Calculated properties

When InBi (space group P4/nmm) is calculated with GGA-PBEsol, the V/N is 29.2 A^3/atom. As measured, it has a volume of 29.88 Å³/atom (diffraction). When Ba1 F10 Lu2 Mn1 (space group I4/mmm, No. 139) is calculated with PBE+U, the largest local spin magnetic moment μ_spin is 4.690 μB.